Simulation summary

Task: estimate the HSE06 result for NbAu [P4/mmm, no. 123].
Answer: V/N 17.3 Å^3/atom

Task: estimate the PBEsol result for ScRhZnAu [Pmmm, no. 47].
Answer: density of states within about 0.2 eV of the Fermi energy 0.487 states/eV per atom, ⟨vF⟩ 4.824 10⁵ m/s, G_VRH 48.06 GPa, VRH-averaged elastic modulus E 130.4 GPa, free-carrier plasma energy averaged over all directions 4.992 eV and product of resistivity and electron mean free path, averaged over directions 11.88 10⁻¹⁶ Ω m²

Task: estimate the PBEsol result for pyrochlore Lu₂V₂O₇ (remark: without LO-TO splitting).
Answer: ω_max(Γ) 651 cm-1

Task: estimate the PET-OMAD-S (machine-learned potential) result for AlScIn2N4 [Cm].
Answer: G_VRH 108.7 GPa, VRH-averaged elastic modulus E 275.2 GPa, Hill-averaged Poisson ratio 0.266, aggregate compressional wave velocity VP 7.163 km/s, isotropic aggregate VS 4.046 km/s and Debye temperature ΘD from the average sound velocity 599.2 K

Q: What does WC give for Au3Cu [Pm-3m] (-4.5% uniaxial strain along [111])?
A: The uniaxial stress σ (positive in tension) is -6.104 GPa.

Task: estimate the PBEsol result for In3GaAl2As6 [P-4m2].
Answer: E_form -0.28 eV per atom

Task: estimate the CHGNet 0.3.0 (machine-learned potential) result for CoGaF6 [R-3].
Answer: min. optical phonon freq. at Γ (imag. as negative) 98.74 cm-1

Q: What does r²SCAN+D3(BJ) give for AsPS₃ [Pc, no. 7]?
A: The E_form is -0.25 eV per atom.

Task: estimate the SevenNet-0 (machine-learned potential) result for Sr₃Ca₃SnS₈ [R3̄m, no. 166].
Answer: E_form -1.79 eV per atom

Q: What does r2SCAN give for Ba₂CaWO₆ [C2/m, no. 12] ([001] axis strained uniaxially by +2%)?
A: The a-axis length is 10.32 Å, the lattice constant b is 5.892 Å, the unit cell dimension c is 6.081 Å, the D_calc is 6.598 g/cm^3, the mean nearest-neighbour (NN) spacing is 2.136 Å and the shortest Ba nearest-neighbour distance is 2.789 Å.

Task: estimate the PBEsol result for Sc₂GaC [R3m, no. 160].
Answer: product of resistivity and electron mean free path, averaged over directions 22.48 10⁻¹⁶ Ω m², basal-plane ρλ 18.39 10⁻¹⁶ Ω m², ρ0 × λ (∥ c) 40.50 10⁻¹⁶ Ω m², Hill-averaged Poisson ratio 0.305, aggregate compressional wave velocity VP 5.862 km/s and isotropic aggregate VS 3.105 km/s

Task: estimate the HSE06 result for NbSe [P-6m2].
Answer: density of states within about 0.4 eV of the Fermi energy 0.551 states/eV per atom and highest zone-center phonon frequency of the computed cell 279.2 cm-1

Q: What does SevenNet-0 (machine-learned potential) give for ZrGeO₄ [C2/m, no. 12]?
A: The V/N is 13.5 Å^3/atom.
In the lab, ZrGeO4 (I41/a) shows a volume of 10.41 Å³/atom (diffraction).

Q: What does PBE0 give for SnHfSi2O8 [P2/m]?
A: The computed direct band gap is 4.518 eV.

Task: estimate the MACE-MPA-0 (machine-learned potential) result for LiTiPtAl [F4̄3m, no. 216].
Answer: G_VRH 82.33 GPa, VRH-averaged elastic modulus E 208.5 GPa, elastic modulus C11 210.8 GPa, elastic modulus C12 117.7 GPa, elastic modulus C44 120.6 GPa and Hill-averaged Poisson ratio 0.266

Q: What does HSE06 give for VTiCN [R3m]?
A: The computed Eg is 0.00 eV.

Q: What does LDA give for B3 ZnO ([110] axis strained uniaxially by -0.8%) (remark: without LO-TO splitting)?
A: The ω_max(Γ) is 409 cm-1.
Experimentally, unstrained ZnO (P63mc) has a highest zone-centre phonon of 551.7 cm⁻¹ (single crystal, 10 K, inelastic neutron scattering).

Q: What does r2SCAN give for Li2LaYSe4 [P2/m]?
A: The V/N is 24.7 Å^3/atom.

Task: estimate the PBEsol result for SnCd₂Hg₂Se₅ [I4̄m2, no. 119].
Answer: V/N 30.1 Å^3/atom

Q: What does PBEsol give for Sc₂PN [R3̄m, no. 166]?
A: The E_form is -1.64 eV per atom.

Q: What does PBEsol give for CuInGeO₄ [I4̄, no. 82]?
A: The E_form is -1.23 eV per atom.

Q: What does PBEsol give for Rb₂KIrO₆ [Fm3̄m, no. 225]?
A: The median optical transition energy is 1.851 eV, the Hill-averaged Poisson ratio is 0.315, the aggregate compressional wave velocity VP is 3.641 km/s, the isotropic aggregate VS is 1.893 km/s and the Debye temperature ΘD from the average sound velocity is 244.2 K.

Task: estimate the HSE06 result for MnAg₃S₄ [I4̄2m, no. 121].
Answer: density of states within about 0.4 eV of the Fermi energy 0.388 states/eV per atom, spin polarisation in the vicinity of the Fermi level 85.32 % and largest atomic spin magnetic moment 3.818 μ_B

Task: estimate the PET-OMat-S (machine-learned potential) result for CaCdLaAg [P4mm, no. 99] (remark: without LO-TO splitting).
Answer: ω_max(Γ) 153 cm-1